DFT results

According to r2SCAN+rVV10, Ga3 N2 Sb1 (space group P3m1) (ε<sub>biax</sub> = +0.75% in the (0001) plane) has an energy relative to the unstrained cell of 1.438 meV/atom and a mean in-plane stress, positive in tension of 2.002 GPa.
According to r2SCAN0, In1 N2 Sc1 (space group R-3m) has a calculated smallest direct gap of 4.839 eV.
At the DFT (PBE) level, hexagonal iron germanide (space group P6/mmm) (AFM stacking of FM (0001) layers) shows a magnetic moment of 0.0 μB per atom. Measurements on FeGe (cubic B20, P213) find a saturation moment per atom of 0.5 μB.
According to DFT (PBEsol), Hf2NiCu (space group Amm2) (+0.8% biaxial strain in the (010) plane) (remark: doubtful: the average over energy may be far from the value at the Fermi level itself, and can even change the other way) has a density of states within about 0.2 eV of the Fermi level of 0.974 states/eV per atom.
According to DFT (PBE), N2 Nb1 Ta1 (space group P3m1) has a volume of 13 Å³ per atom.
According to vdW-DF, In5Sn7 (space group I4mm) has a volume of 35 Å³ per atom.
According to rev-vdW-DF2, O8 Sn7 Zn1 (space group Cm) (+1% uniaxial deformation along [100]) has a hole mass (harmonic mean over directions) of 2.382 m_e, an energy relative to the unstrained cell of 0.030 meV/atom and a uniaxial stress, positive in tension of 0.179 GPa.
At the DFT (r2SCAN) level, Ga4 S3 Te3 (space group Immm) (at 2 gigapascals) shows a longest distance from S to its first shell of neighbours of 2.814 Å and a change in volume of -3.456 %.
According to DFT (r2SCAN), AgGaSeTe (space group Cm) (-0.8% uniaxial strain along [001]) has a density of states within about 0.2 eV of the Fermi level of 0.356 states/eV per atom and a mean Fermi velocity of 6.697 10⁵ m/s.
At the hybrid DFT (HSE06) level, Al1 Cu2 O4 Sc1 (space group P-3m1) (lattice fixed to that of ScCu<sub>2</sub>GaO<sub>4</sub>) shows a calculated smallest direct gap of 3.930 eV.
According to MACE-MPA-0 (machine-learned potential), C1 N1 Nb1 Ta1 (space group R3m) (ε<sub>biax</sub> = +2% in the (0001) plane) has an energy relative to the unstrained cell of 10.46 meV/atom and a mean in-plane stress, positive in tension of 7.287 GPa.
According to DFT (r2SCAN), CrB-type HfAl has a volume of 19 Å³ per atom.
At the HSE03 level, a 2D slab of Al1 Cu1 I4 shows a calculated band gap of 1.4 eV.
According to DFT (r2SCAN), Ba1 Nb2 O6 Sr1 (space group P4/mmm) (shear strain of +6.75% between the [110] and [001] directions) has a calculated band gap of 0.0 eV.
According to r2SCAN+rVV10, Hf1 S8 Zr3 (space group P-43m) has a calculated band gap of 1.3 eV.
At the DFT (r2SCAN) level, W2MoCrC4 (space group Cm) shows a density of states within about 0.4 eV of the Fermi level of 0.226 states/eV per atom and an energy relative to the Pmm2 order with 44% unlike pairs of -3.800 meV/atom.
At the r2SCAN+rVV10 level, Mo1 S1 Se1 (space group P-6m2) (remark: without LO-TO splitting) shows a highest zone-center phonon of 460 cm⁻¹. In experiments on Mo1 S1 Se1 (Janus 2H-type monolayer, P3m1), the highest zone-centre phonon is 444 cm⁻¹ (monolayer, 10 K, Raman).
According to SevenNet-l3i5 (machine-learned potential), Au1 Ni3 (space group R-3m) has a volume of 13 Å³ per atom.
At the DFT (PBEsol) level, B4 Th1 Ti1 (space group Cmmm) shows a lowest optical phonon at the zone centre (negative if imaginary) of 128.6 cm⁻¹.
According to DFT (PBE), In2GaSc3N6 (space group Cm) has a formation energy of -0.9 eV per atom.
According to PET-OMat-S (machine-learned potential), I1 Mg1 P1 Zn1 (space group P3m1) (ε<sub>biax</sub> = -0.8% in the (0001) plane) has a lowest optical phonon at the zone centre (negative if imaginary) of 54.14 cm⁻¹.
At the DFT (PBEsol) level, sodium hydrogen difluoride (space group R-3m) (-3.6% [0001] uniaxial strain, lateral dimensions fixed) shows a lowest optical phonon at the zone centre (negative if imaginary) of 165.0 cm⁻¹ and a mean electronic relative permittivity of 1.737.
According to DFT (PBEsol), C1 N3 Ti8 (space group C222) (at 4 gigapascals) has a lattice constant a of 5.809 Å, a lattice constant b of 8.712 Å, a lattice constant c of 5.812 Å, a density of 4.934 g/cm³ and a mean distance to the nearest neighbour of 2.035 Å.
At the DFT (PBEsol) level, Ga4Al2P5Sb (space group Cm) shows a shortest distance from P to its first shell of neighbours of 2.326 Å and a longest distance from P to its first shell of neighbours of 2.414 Å.
According to DFT (LDA), Bi1 O6 Sr2 Ta1 (space group I4/m) has a volume of 14 Å³ per atom.
According to r2SCAN+D4, Al1 Ga2 In1 O6 (space group R3) (remark: doubtful) has a hole mass (harmonic mean over directions) of 1.481 m_e.
At the PW91 level, Cu1 Mg1 Se2 (space group P3m1) (shear strain of +4.5% between the [11-20] and [0001] directions) shows a calculated band gap of 0.0 eV.
At the DFT (LDA) level, C2 Si1 Ti1 (space group P3m1) shows a formation energy of -0.2 eV per atom.
At the rev-vdW-DF2 level, As1 Hf1 N1 Pb1 (space group P3m1) shows a calculated band gap of 0.0 eV.
According to MACE-MPA-0+D3(BJ) (machine-learned potential), Hf1 S2 Se2 Zr1 (space group P-3m1) (+3% uniaxial deformation along [1-100]) has a volume of 24 Å³ per atom.
At the DFT (PBE) level, Mg1 O3 Zn2 (space group P3m1) shows a volume of 12 Å³ per atom.
At the DFT (PBE) level, a sheet of MoO3 shows a hole mass (harmonic mean over directions) of 1.250 m_e.